C6H16O4P2 (P-1): theory against experiment

Volume
- calculated, r2SCAN+D3(BJ): 8.641 Å³/atom
- calculated, HSE06+D3: 8.762 Å³/atom
- calculated, rVV10: 8.752 Å³/atom
- calculated, SevenNet-l3i5+D3(BJ) (machine-learned potential): 8.581 Å³/atom
- calculated, r2SCAN+rVV10: 8.57 Å³/atom
- experiment: 9.21 Å³/atom (294 K, diffraction)